DFT results

formula & symmetry & case & method & atomic volume [A^3/atom] & experiment \\
\hline
PbTi₂SnO₆ & P4/mmm & - & PBEsol & 12 & - \\
nickel monosilicide & P6₃/mmc & - & PET-OMat-S (machine-learned potential) & 15 & NiSi (Pnma): volume 12.10 Å³/atom (diffraction) \\
In₈P₅As₃ & Pm & - & PBE & 28 & - \\
InNbC₂ & P3m1 & P3m1 ordering, 38% unlike pairs & PBEsol & 15 & - \\
NbW₃S₄Se₄ & P3m1 & - & PBE+D3(BJ) & 19 & - \\
ScB2P3 & Cmcm & - & LDA & 13 & - \\
rutile MgF2 & P42/mnm & -0.8% uniaxial strain along [110] & PBEsol+D3 & 11 & unstrained MgF2 (P42/mnm): volume 10.88 Å³/atom (diffraction) \\
Cd₂SeS & P-4m2 & - & PET-MAD-S 1.6+D3(BJ) (machine-learned potential) & 27 & - \\
Ho₃Mn₂Te₃Se₄ & P6₃ & - & PBE & 26 & - \\
fcc yttrium trihydride & - & - & PET-OMat-S (machine-learned potential) & 9 & YH3 (P-3c1): volume 9.57 Å³/atom (diffraction) \\
Rb4NCl & C2/m & -1.2% biaxial strain in the (001) plane & PBEsol & 45 & - \\
SrBiO₂I & Cmcm & -0.5% equibiaxial strain in (010) & PBE & 24 & unstrained SrBiO2I (Cmcm): volume 22.80 Å³/atom (diffraction) \\